First-principles data

In experiments on SrI2 (Pbca), the volume is 41.45 Å³/atom (diffraction). We ran HSE06+D3 on strontium iodide (SrI2) (R-3m) and found that its volume per atom is 47.5 Å³/atom.